{"formula": "ordered Al0.5In0.5N", "sg": "No. 160", "xc": "GGA-PBEsol", "mass density [g/cm3]": 5.484, "average nearest-neighbour interatomic distance [Å]": 1.951, "a-axis length [Å]": 3.298, "unit-cell parameter c [Å]": 16.37, "first-shell ⟨d⟩ at the In site [Å]": 2.095}
{"formula": "CoNi2Si6", "sg": "No. 164", "case": "-1.2% axial strain in the [0001] direction", "xc": "GFN1-xTB (tight binding)", "V/N [Å³ per atom]": 14.4}
{"formula": "In3Ga2P3As2", "sg": "R3m", "xc": "r2SCAN+D4", "theoretical min. direct gap [eV]": 0.550}
{"formula": "Ba2SbNbO6", "sg": "No. 123", "xc": "rSCAN", "remark": "doubtful", "average DOS within approximately ±0.2 eV of the Fermi level [states/eV per atom]": 0.134}
{"formula": "Li3FeO3", "sg": "No. 62", "xc": "PBE+U", "maximum local spin moment [Bohr magnetons]": 4.130}
{"formula": "TaVS5", "sg": "No. 107", "xc": "PET-OMAD-S (machine-learned potential)", "V/N [Å³ per atom]": 30.8}
{"formula": "ZrBr4", "sg": "P2/c", "case": "+3% biaxial strain in the (001) plane", "xc": "r2SCAN+D3(BJ)", "a-axis length [Å]": 6.902, "lattice parameter b [Å]": 8.037, "unit-cell parameter c [Å]": 6.536, "mass density [g/cm3]": 4.009, "average nearest-neighbour interatomic distance [Å]": 2.551, "minimum first-shell coordination distance d_min of Br [Å]": 2.481, "experimental value": "unstrained ZrBr4 (phase not stated): density = 3.98 g/cm³ (cubic)"}
{"formula": "ordered MgSe0.25Te0.75", "sg": "No. 156", "case": "-1.5% (0001) biaxial strain, out-of-plane dimension fixed", "xc": "GW (G₀W₀@PBE)", "theoretical Eg [eV]": 3.38}
{"formula": "Ta2VC3", "sg": "C2/c", "xc": "r2SCAN meta-GGA", "average DOS within approximately ±0.4 eV of the Fermi level [states/eV per atom]": 0.422, "configurational energy (Immm ordering taken as zero) [meV per atom]": -2.601}
{"formula": "ordered HfS0.5Se0.75Te0.75", "sg": "No. 156", "case": "+1% axial strain in the [1-100] direction", "xc": "PBE+D3(BJ)", "V/N [Å³ per atom]": 25.4}
{"formula": "GaAl2Sb3", "sg": "No. 156", "case": "3 GPa", "xc": "PW91", "theoretical min. direct gap [eV]": 0.714}
{"formula": "NbMo3S8", "sg": "No. 44", "case": "(010) plane strained biaxially by +2.4%", "xc": "GFN1-xTB (tight binding)", "average DOS within approximately ±0.4 eV of the Fermi level [states/eV per atom]": 0.330, "strain energy [meV per atom]": 10.87, "⟨σ∥⟩ (tension positive) [GPa]": 3.845}
{"formula": "OsAl2", "sg": "No. 139", "case": "(001) plane strained biaxially by -0.8%", "xc": "GGA-PBEsol", "V/N [Å³ per atom]": 13.6}
{"formula": "HgCdCl4", "case": "sheet", "xc": "GGA-PBE", "EA [eV]": 4.78}
{"formula": "TiTaSiGe", "sg": "Pmmm", "case": "-2% uniaxial strain along [100]", "xc": "DFT-LDA", "theoretical Eg [eV]": 0.00}
{"formula": "quartz-type boron phosphate", "sg": "No. 152", "xc": "PET-OMAD-S (machine-learned potential)", "V/N [Å³ per atom]": 9.7, "experimental value": "volume = 9.48 Å³/atom (diffraction)"}